Formula & Symmetry & Case & Theory & Remark & Result & observed \\
\hline
B4 N5 Sc1 & No. 119 & - & r2SCAN & - & lowest optical phonon frequency at Γ (imaginary shown as negative) -91.86 cm^-1 & - \\
Al1 Ga1 In1 Sb3 & No. 25 & - & PET-OMat-S (machine-learned potential) & - & ΔE$_{f}$ -0.1 eV per atom & - \\
Al1 Se3 Sn1 & No. 162 & - & r²SCAN+D3(BJ) & doubtful & harmonic mean of the directional hole effective masses 0.742 m_e & - \\
Zr2Ti2GeSi & P4mm & +2% biaxial strain in the (001) plane & PBEsol & - & near-Fermi-level density of states (DOS, window half-width ≈ 0.2 eV) 0.893 states/eV per atom; strain energy E$_{s}$ 11.49 meV atom⁻¹; avg. in-plane stress (+ = tension) 5.048 GPa & - \\
Al2 B4 Hf3 & No. 155 & -1.6% uniaxial deformation along [1$\bar{1}$00] & LDA & - & mean atomic volume 12 Å3/atom & - \\
SrHfAu2 & P4/mmm & - & r2SCAN & doubtful & average band velocity magnitude at E$_{F}$ 4.217 10⁵ m/s & - \\
Cd1 Cu2 Ge1 S2 Se2 & No. 42 & under biaxial strain of -2.4% in the (001) plane & PET-OMAD-S (machine-learned potential) & without LO-TO splitting & ω$_{max}$(Γ) 340 cm^-1 & - \\
zinc-blende cadmium(II) sulfide & No. 216 & under biaxial strain of -1% in the (110) plane & r²SCAN-L & - & calculated bandgap energy 1.3 eV & unstrained CdS (sphalerite, F-43m): band gap = 2.42 eV (298 K) \\
Hf1 O8 Si2 Ti1 & No. 21 & - & PET-MAD-S 1.6+D3(BJ) (machine-learned potential) & - & mean atomic volume 11 Å3/atom & - \\
La1 Se2 Tl1 & No. 194 & - & DD-RSH-CAM & - & calculated bandgap energy 2.4 eV & - \\
Ba1 Nb1 O6 Sc1 Sr1 & No. 8 & - & PET-MAD-S 1.6 (machine-learned potential) & - & mean atomic volume 14 Å3/atom & - \\
Pb1 Si1 Sn2 & No. 5 & - & r2SCAN & - & bulk modulus B 46 GPa & - \\
tantalum(V) oxide & No. 65 & +1.2% [100]/[010] shear strain & HISS+SOC & - & calculated E$_{g}$^dir 4.989 eV & unstrained Ta2O5 (Amm2): band gap = 4.0 eV (powder, diffuse reflectance) \\
Ag1 Nb1 Ni4 & No. 216 & - & PBEsol & - & mean atomic volume 12 Å3/atom & - \\
Al1 Ga1 N2 Y6 & No. 225 & - & optB86b-vdW & - & bulk modulus B 94 GPa & - \\
F6 Lu1 Na3 & No. 146 & - & WC & - & ΔE$_{f}$ -3.3 eV per atom & - \\
Hg1 Mg3 S4 & No. 215 & - & PBEsol+D3(BJ) & - & lowest optical phonon frequency at Γ (imaginary shown as negative) 47.93 cm^-1 & - \\
Ge1 Si3 Ti1 Zr1 & No. 5 & - & PET-MAD-S 1.6 (machine-learned potential) & - & mean atomic volume 16 Å3/atom & - \\
Cd1 Pb2 Se2 Te1 & No. 156 & - & BEEF-vdW & - & θ$_{D}$^el 157.4 K & - \\
Al1 Ga1 In3 N5 & No. 160 & - & PBEsol & - & C$_{44}$ 52.70 GPa; ν (Hill average) 0.315; estimated Vickers hardness (empirical correlation) 9.737 GPa; longitudinal sound velocity v$_{l}$ (polycrystalline) 6.190 km/s; polycrystalline shear wave velocity 3.218 km/s; θ$_{D}$^el 448.8 K & - \\
Ta2InC & P63/mmc & - & r2SCAN & - & calculated bandgap energy 0.0 eV & - \\
At1 S1 & No. 2 & - & PET-MAD-S 1.6+D3(BJ) (machine-learned potential) & without LO-TO splitting & ω$_{max}$(Γ) 447 cm^-1 & - \\
Ga1 S1 Sb1 Se3 & No. 1 & - & PET-OMAD-S (machine-learned potential) & - & mean atomic volume 27 Å3/atom & - \\
AgCNS & Pnnm & +0.75% biaxial strain in the (001) plane & PBEsol & - & mean atomic volume 20 Å3/atom & unstrained AgCNS (Pnnm): volume = 20.16 Å³/atom (diffraction) \\
Mo5 Ti3 & No. 69 & - & PET-MAD-S 1.6 (machine-learned potential) & - & ΔE$_{f}$ -0.1 eV per atom & - \\
TiAg2In & Fm-3m & - & WC & - & calculated bandgap energy 0.0 eV & - \\
Cu2ZnPbSe4 & I-4 & at 4 GPa & HISS & doubtful & calculated E$_{g}$^dir 0.620 eV & - \\
Al1 Se3 Y1 & No. 160 & - & r²SCAN+rVV10 & - & mean atomic volume 25 Å3/atom & - \\
α-Bi$_{2}$SeO$_{5}$ & - & under biaxial strain of +1.5% in the (001) plane & r²SCAN+D3(BJ) & without LO-TO splitting & ω$_{max}$(Γ) 816 cm^-1 & - \\
Ga1 In1 Li2 Te4 & No. 82 & - & SCAN+rVV10 & - & harmonic mean of the directional hole effective masses 0.383 m_e & - \\
Ge2 Pt1 S2 Te1 & No. 156 & - & LDA & - & near-Fermi-level density of states (DOS, window half-width ≈ 0.2 eV) 0.588 states/eV per atom & - \\
Br5 Ca1 Cl1 Pb2 & No. 8 & - & DD-r²SCANH & - & calculated bandgap energy 5.3 eV & - \\